Computed values

Task: estimate the rev-vdW-DF2 result for GaB3N3P (P-6m2).
Answer: enthalpy of formation 1.36 eV atom⁻¹

Task: estimate the LDA result for Ti2Se2STe (P3m1, trigonal) (8 GPa).
Answer: average volume per atom 18.7 Å^3/atom

Task: estimate the PET-OMat-S (machine-learned potential) result for Sn2GePb5 (P3m1, trigonal) (+1.5% strain applied along the [0001] axis).
Answer: average volume per atom 39.5 Å^3/atom

Q: What does MACE-MPA-0 (machine-learned potential) give for Ba3LaPb2 (Immm)?
A: The enthalpy of formation is -0.44 eV atom⁻¹.

Experiment gives unstrained In2Ge2O7 (C2/m) a band gap of 4.43 eV.
Task: estimate the HSE06@PBE result for thortveitite-type indium germanate (C2/m, monoclinic) (+1% strain applied along the [001] axis).
Answer: calculated band-gap energy 3.74 eV

Task: estimate the PW91 result for Ti2PbBaO6 (Pmm2, orthorhombic) (strained +1.5% in shear between [001] and [010]) (remark: doubtful).
Answer: electron band mass 0.69 m_e

Task: estimate the r2SCAN result for HfVO4 (P21) (remark: doubtful: the gap is so narrow that the bands may be inverted).
Answer: electron band mass 4.22 m_e

In experiments on HFeO2 (Pnma), a = 9.913, b = 3.013, c = 4.58 Å (298 K, diffraction, on the paper's own axes). In experiments on unstrained HFeO2 (goethite, Pnma), the density is 4.2 g/cm³ (average for mineral).
Task: estimate the PBE result for goethite (HFeO2) (+1% strain applied along the [100] axis).
Answer: unit cell dimension a 10.12 Å, unit cell dimension b 3.013 Å, c 4.647 Å, D_calc 4.164 g/cm^3, average distance from each atom to its closest neighbor 1.436 Å and smallest first-neighbour distance of iron 1.885 Å

Task: estimate the PBEsol result for TiSiC2 (P63mc, hexagonal).
Answer: lowest zone-center optical phonon frequency (negative if imaginary) 75.73 1/cm

Task: estimate the PBE+D3 result for ordered Si3.5Ge1.5C2 (Cm, monoclinic).
Answer: average volume per atom 14.2 Å^3/atom

When PbSiO3 (monoclinic, P2/c) is measured, the formation enthalpy is -1146 kJ/mol, or -2.375 eV/atom.
Task: estimate the PBE result for PbSiO3 (lead metasilicate) (Pm-3m, cubic).
Answer: enthalpy of formation -1.77 eV atom⁻¹

Task: estimate the r2SCAN result for Na2HPO4 (P21) (+1% uniaxial strain along [010], other dimensions held).
Answer: average distance from each atom to its closest neighbor 1.592 Å, smallest first-neighbour distance of sodium 2.279 Å and distance from sodium to the furthest atom in its first coordination sphere 2.780 Å